| Compound | Space group | Functional | Mean atomic volume [Å3/atom] | lab value |
|---|---|---|---|---|
| ZrMo | P4/nmm | DFT-r2SCAN | 19.0 | - |
| C₈H₁₂ClNO₂ | Cc | r²SCAN+rVV10 | 9.5 | volume 10.14 Å³/atom (293 K, diffraction) |
| Ba₂EuNpO₆ | P1̄ | r²SCAN+U | 16.9 | - |
| BaNi₃Ge₂ | C2/m | DFT-r2SCAN | 18.2 | - |